tetragonal FeAgAl2 (space group P4/mmm)
functional: r2SCAN
V/N: 14 Å³/atom

orthorhombic ordered Hf0.5Zr2.5In (space group Pbam)
functional: r2SCAN
V/N: 22 Å³/atom

orthorhombic Sr3Ir2Sb3 (space group Cmcm)
functional: r2SCAN+rVV10
V/N: 26 Å³/atom

monoclinic ordered K0.5Na0.5GeBr3 (space group C2/c)
functional: r2SCAN+rVV10
V/N: 31 Å³/atom

cubic PtCu2Au (space group Fm-3m)
functional: r2SCAN
V/N: 14 Å³/atom

orthorhombic Tb4GaSbS9 (space group Aea2)
functional: r2SCAN
V/N: 22 Å³/atom
lab value: volume 21.94 Å³/atom (293 K, diffraction)

tetragonal Ba4CaMg (space group P4/mmm)
functional: r2SCAN
V/N: 55 Å³/atom

monoclinic Li2NiP4O12 (space group Cc)
functional: r2SCAN+U
V/N: 13 Å³/atom

CuU2Si2O10(OH)2·6H2O (space group P-1)
functional: r2SCAN
V/N: 10 Å³/atom

orthorhombic Ba3Pd4Sn4 (space group Immm)
functional: r2SCAN
V/N: 28 Å³/atom

KIrH2Cl8 (space group P-1)
functional: r2SCAN+rVV10
V/N: 22 Å³/atom

Hf4FeCoP2 (space group Pm)
functional: r2SCAN
V/N: 16 Å³/atom

orthorhombic Ta5Nb6Sb (space group Immm)
functional: r2SCAN
V/N: 18 Å³/atom

cubic K2TeBr6
functional: r2SCAN+rVV10
V/N: 33 Å³/atom
lab value: volume 34.47 Å³/atom (diffraction)

monoclinic SmTbBr3 (space group C2/m)
functional: r2SCAN+rVV10
V/N: 30 Å³/atom

MnGeO2Br (space group P21/m)
functional: r2SCAN+U+rVV10
V/N: 17 Å³/atom